1. triclinic ScSeS [P-1]: LDA (remark: without LO-TO splitting) highest optical phonon frequency at Γ 327 1/cm
2. monoclinic B4N2PAs [Cm]: PBEsol (remark: without LO-TO splitting) highest optical phonon frequency at Γ 960 1/cm
3. hexagonal Ru2Ge (ruthenium germanide) [P63/mmc]: PET-OMat-S (machine-learned potential) (remark: without LO-TO splitting) highest optical phonon frequency at Γ 249 1/cm
4. Ti2CrGa2 [P4/mbm]: PET-OMat-S (machine-learned potential) (remark: without LO-TO splitting) highest optical phonon frequency at Γ 348 1/cm
5. cubic Nb-Zr-Al compound NbZrAl4 [F-43m]: PET-OMAD-S (machine-learned potential) (remark: without LO-TO splitting) highest optical phonon frequency at Γ 516 1/cm
6. orthorhombic C6H3I3 [P212121]: PET-MAD-S 1.6+D3(BJ) (machine-learned potential) (remark: without LO-TO splitting) highest optical phonon frequency at Γ 3197 1/cm
7. hexagonal Mn-Au compound Mn5Au [P-62m]: SevenNet-l3i5 (machine-learned potential) (remark: without LO-TO splitting) highest optical phonon frequency at Γ 176 1/cm
8. tetragonal MgAu2SiS4 [I-42m]: LDA (remark: without LO-TO splitting) highest optical phonon frequency at Γ 492 1/cm
9. orthorhombic YSc2AlN4 (yttrium scandium aluminum nitride) [Pmmm]: r2SCAN (remark: without LO-TO splitting) highest optical phonon frequency at Γ 657 1/cm
10. monoclinic HgMoO4 (mercury molybdenum oxide) [P2/c]: PBEsol (remark: without LO-TO splitting) highest optical phonon frequency at Γ 831 1/cm
11. Al2CS [P-4m2]: PBEsol (remark: without LO-TO splitting) highest optical phonon frequency at Γ 710 1/cm
12. monoclinic Ag5SbS4 [C2/m]: PET-MAD-S 1.6 (machine-learned potential) (remark: without LO-TO splitting) highest optical phonon frequency at Γ 282 1/cm
13. tetragonal SiO2 [I41/amd], -1% uniaxial strain parallel to [100]: PBEsol (remark: without LO-TO splitting) highest optical phonon frequency at Γ 1235 1/cm [experiment: unstrained SiO2 (P42/mnm): highest zone-centre phonon = 966.2 cm⁻¹ (Raman)]
14. trigonal BaInAlF6 (barium indium aluminum fluoride) [P312]: PBEsol (remark: without LO-TO splitting) highest optical phonon frequency at Γ 541 1/cm
15. GaAl6NAs6 [Cm]: MACE-MPA-0 (machine-learned potential) (remark: without LO-TO splitting) highest optical phonon frequency at Γ 589 1/cm
16. cubic Ba3InO (barium indium oxide) [Pm-3m]: MACE-MPA-0 (machine-learned potential) (remark: without LO-TO splitting) highest optical phonon frequency at Γ 114 1/cm
17. CO2-III, pressurized to 4 GPa: LDA (remark: without LO-TO splitting) highest optical phonon frequency at Γ 2396 1/cm [experiment: CO2 (alpha-CO2 (cubic), Pa-3): highest zone-centre phonon = 2344 cm⁻¹ (film, 65 K, infrared transmission spectroscopy)]
18. rhombohedral Lu3IrO6 (lutetium iridium oxide) [R-3]: MACE-MPA-0 (machine-learned potential) (remark: without LO-TO splitting) highest optical phonon frequency at Γ 571 1/cm
19. rhombohedral BiAt3 [R-3]: vdW-DF2 (remark: without LO-TO splitting) highest optical phonon frequency at Γ 103 1/cm
20. GaB2NSb2 [P3m1]: PBEsol (remark: without LO-TO splitting) highest optical phonon frequency at Γ 868 1/cm
21. tetragonal Hf2GeSiO8 [I-4]: SevenNet-0 (machine-learned potential) (remark: without LO-TO splitting) highest optical phonon frequency at Γ 804 1/cm
22. cubic Mo4Cr3WMn4In4 [P-43m]: SevenNet-l3i5 (machine-learned potential) (remark: without LO-TO splitting) highest optical phonon frequency at Γ 256 1/cm
23. tetragonal Ca-Ce-Pd compound Ca3CePd4 [P4/mmm]: MACE-MPA-0 (machine-learned potential) (remark: without LO-TO splitting) highest optical phonon frequency at Γ 200 1/cm
24. monoclinic Ru-Cu-Ni-Al compound Ru4Cu2NiAl7 [C2/m]: PBEsol (remark: without LO-TO splitting) highest optical phonon frequency at Γ 386 1/cm